Simulation summary

formula	symmetry	case	experiment	functional	volume [A^3/atom]
Mg<sub>2</sub>O<sub>3</sub>Zn	C2/m	(001) in-plane biaxial strain of -2%	-	SevenNet-0 (machine-learned potential)	10
ordered Sn<sub>0.5</sub>Ge<sub>0.5</sub>	Pmna	(001) in-plane biaxial strain of +1%	-	GFN1-xTB (tight binding)	28
AuIn2	P-3m1	-	AuIn2 (Fm-3m): volume = 22.91 Å³/atom (diffraction)	PET-OMAD-S (machine-learned potential)	23
NbP	I41md	-2% biaxial strain in the (001) plane	-	MS2	15